r2SCAN gives SmScO3 (Pnma) a calculated density of 6.37 g cm⁻³ and a decomposition energy (negative if stable) of -24 meV per atom. As measured, Mg3Sb2 (P-3m1) has a shear modulus of 15.7 GPa (resonant ultrasound spectroscopy) and a Young's modulus of 41 GPa (approximate value). r2SCAN gives alpha-magnesium antimonide a shear modulus μ of 19 GPa and a modulus of elasticity of 51 GPa. r2SCAN predicts that orthorhombic Ti3ON (Imm2, orthorhombic) (spin-unpolarized) has a calculated density of 5.15 g cm⁻³, an E_coh of 6.28 eV atom⁻¹ and a density of states at the Fermi level of 0.681 per eV per atom. an optimally tuned hybrid (PBE-based) gives orthorhombic MgZnSi2P4 (P2221, orthorhombic) a tuned short-range exact-exchange mixing parameter of 25.6 % and a ⟨r²⟩ − ⟨r⟩² of the Wannier function used for tuning of 2.88 Å².